Calculated properties

Within r²SCAN+rVV10, cubic silver (111) on an orthorhombic bismuth niobate (010) substrate is found to have a shortest film–substrate distance of 2.95 angstrom and an interface dipole Δ of 0.960 eV.
Within r²SCAN+rVV10 with HSE06 band edges, P63/mmc MnTe(11-20) on Cmmm CdUO4(010) is found to have a valence-band edge of MnTe above that of CdUO4 of 2.71 eV and a conduction-band edge of MnTe above that of CdUO4 of 0.276 eV.
Within r²SCAN+rVV10, tetragonal Ba2Nb5O9 (001) on a trigonal dititanium oxide (0001) substrate, lattice match 2 is found to have a work of separation W_sep of 2.75 J/m2, a shortest film–substrate distance of 2.02 angstrom and a contact potential across the interface of -1.43 eV.
the interface between titanium trialuminide and a-SiO2 was studied in r²SCAN with HSE06 band edges (remark: a learned potential made the glass; doubtful), where its p-type barrier height equals 5.36 eV.
Within r²SCAN+rVV10, monoclinic Cu2SiS3 (010) on a cubic ErNiSb (110) substrate is found to have a work of separation W_sep of 1.23 J/m2, a shortest film–substrate distance of 2.17 angstrom and an interface dipole Δ of 1.33 eV.
Within r2SCAN, amorphous Sc0.7Er0.3O1.5 on GaN (remark: a learned potential made the glass) is found to have a dielectric layer mass density of 5.28 g cm⁻³ and a relative permittivity of the insulating film at optical frequencies of 3.99.
W(110) on CaO(110) (rock salt structure) was studied in r²SCAN+rVV10, where its interfacial distance equals 2.28 angstrom.
Within r²SCAN with HSE06 band edges, lanthanum on InAlAs2 (110) (remark: this method failed a lab check: a barrier's change between two contacts on one III–V crystal; this method failed a lab check: a barrier's change between two nitrides or other such compounds on Si or Ge) is found to have an n-type barrier height of 0.406 eV and a p-type barrier height of 0.954 eV.
rhombohedral RbLuO2 (0001) on a hexagonal boron nitride (0001) substrate was studied in r²SCAN+rVV10, where its work of separation W_sep equals 0.199 J/m2, its shortest film–substrate distance equals 3.54 angstrom and its interface dipole Δ equals -0.0567 eV.
the rhombohedral RbTmO2 (10-11)/orthorhombic bismuth metasilicate (110) interface was studied in r²SCAN+rVV10 with HSE06 band edges (remark: 4f levels left out), where its valence-band edge of RbTmO2 above that of Bi2SiO5 equals 0.349 eV and its conduction-band edge of RbTmO2 above that of Bi2SiO5 equals 1.73 eV.
the cubic cesium bromide (110)/tetragonal InGaP2 (001) [zincblende (100)] interface was studied in r²SCAN+rVV10 with HSE06 band edges, where its valence-band edge of CsBr above that of InGaP2 equals -1.97 eV and its conduction-band edge of CsBr above that of InGaP2 equals 1.82 eV.
As measured, Ba5Nb4O15 (P-3m1) has a band gap of 3.78 eV (powder, diffuse reflectance). Ba5Nb4O15 (P-3m1) was studied in an optimally tuned hybrid with spin-orbit coupling, where its calculated band-gap energy equals 4.65 eV.
Within r²SCAN+rVV10 with HSE06 band edges, silver (001) bonded to cuprite-type cuprous oxide (111) is found to have an n-type barrier height of 0.891 eV.
I-42d MgSiAs2(100) on Cmc21 ZrGeTe4(010), fit 2 was studied in r²SCAN+rVV10, where its work of separation W_sep equals 0.442 J/m2, its shortest film–substrate distance equals 2.58 angstrom and its interface dipole Δ equals 0.119 eV.
hexagonal cobalt (10-11) on an orthorhombic AlGaN2 (010) [wurtzite (10-10)] substrate was studied in r²SCAN+rVV10 (remark: this method failed a lab check: work of separation), where its work of separation W_sep equals 2.59 J/m2.
Within HSE06 with r²SCAN's spin-orbit shift, the 2D heterostructure cadmium bromide/molybdenum ditelluride is found to have a calculated bandgap of MoTe2 of 1.37 eV and a calculated bandgap of CdBr2 of 4.38 eV.
R-3m LiRhO2(10-14) on Fm-3m PbS(100) was studied in r²SCAN+rVV10 with HSE06 band edges, where its valence-band edge of LiRhO2 above that of PbS equals -0.521 eV and its conduction-band edge of LiRhO2 above that of PbS equals 2.42 eV.
Pna21 LiB3O5(100) on P63/mmc InSe(0001) was studied in r²SCAN+rVV10 with HSE06 band edges, where its valence-band edge of LiB3O5 above that of InSe equals -3.67 eV and its conduction-band edge of LiB3O5 above that of InSe equals 3.63 eV.
Within HSE06 with r²SCAN's spin-orbit shift, BiTeI on HfNBr is found to have a calculated bandgap of HfNBr of 2.97 eV and a calculated bandgap of BiTeI of 1.17 eV.
Within r²SCAN+rVV10, Im-3m Na(100) on Fm-3m Co2MnGa(110), fit 3 is found to have a work of separation W_sep of 1.25 J/m2, a shortest film–substrate distance of 2.84 angstrom and a contact potential across the interface of -2.13 eV.
Within r²SCAN+rVV10 with HSE06 band edges, cubic lanthanum antimonide (100) deposited on rhombohedral calcium stannate (0001) (remark: this method failed a lab check: a barrier's change between two metals on one substrate) is found to have an n-type barrier height of 0.663 eV and a p-type barrier height of 4.14 eV.
Within r²SCAN+rVV10 with HSE06 band edges, tetragonal V3B2 (201) deposited on cubic cadmium sulfide (110) (remark: this method failed a lab check: a barrier's change between two metals on one substrate) is found to have an n-type barrier height of -0.168 eV and a p-type barrier height of 2.28 eV.
Within HSE06 with spin–orbit coupling, the interface of germanium with Al0.8125Ga0.1875As0.4375P0.5625 on Ge(110) is found to have a valence-band edge of Ge above that of Al0.8125Ga0.1875As0.4375P0.5625 of 1.30 eV, a calculated bandgap of Ge of 0.716 eV and a calculated bandgap of Al0.8125Ga0.1875As0.4375P0.5625 of 1.99 eV.
Within r²SCAN+rVV10, cubic platinum (100) on a tetragonal lanthanum copper oxyselenide (102) substrate (remark: this method failed a lab check: work of separation) is found to have a work of separation W_sep of 2.07 J/m2.